Computed values

compound  space group  case  theory  calculated energy gap [eV]  experiment
orthorhombic Tl3AsS4  Pnma, #62  after r2SCAN+rVV10 structural relaxation  HISS  2.4  band gap 1.8 eV
Li3N  P6/mmm  -  optB88-vdW  1.2  band gap 2.2 eV (300 K)
xenotime-type scandium(III) phosphate  -  -  HSE06 hybrid DFT  6.7  optical gap 7.5 eV (powder, exciton peak in VUV luminescence excitation spectrum)
orthorhombic La3CuO2S3  Pnma, #62  at the r²SCAN equilibrium geometry  LC-ωPBE  6.5  -
argyrodite-type Ag7AsS6  -  at the r²SCAN equilibrium geometry  TASK  1.2  -
monoclinic RbPb2Cl5  P2_1/c, #14  after r2SCAN+rVV10 structural relaxation  G0W0@r2SCAN, plus r2SCAN's shift by spin-orbit coupling  5.0  band gap 4.83 eV (monoclinic)
orthorhombic NaMgF3 (sodium magnesium trifluoride)  Pnma, #62  -  HSEsol  9.3  -
monoclinic SrHI3O9  P2_1/c, #14  -  B3LYP  5.1  -
orthorhombic TlHgCl3  Pnma, #62  after r2SCAN+rVV10 structural relaxation  PBE0  4.2  band gap 2.74 eV (single crystal, 292 K, optical absorption edge)
UO  Fm-3m  -  HSEsol  0.0  -
triclinic Ba2B10O17  P-1, #2  -  revPBE+D3  5.9  -
1T-SnSe2  P-3m1  -  revPBE+D3  0.2  band gap 1.0 eV (CdI2 type (C6), indirect)
monoclinic Na2CdSnS4  C2, #5  -  rVV10  1.6  -
K2Au2SnS4  P-1  -  HSE06+D3  2.7  band gap 2.78 eV
monoclinic Na2In2GeSe6  Cc, #9  after r2SCAN+rVV10 structural relaxation  r2SCANh  2.4  optical gap 2.47 eV (at an unstated temperature)
lacunar spinel AlV4S8  F-43m, #216  at the r²SCAN equilibrium geometry  r2SCAN+DMFT at 600 K with a fixed double counting, paramagnetic  0.0  -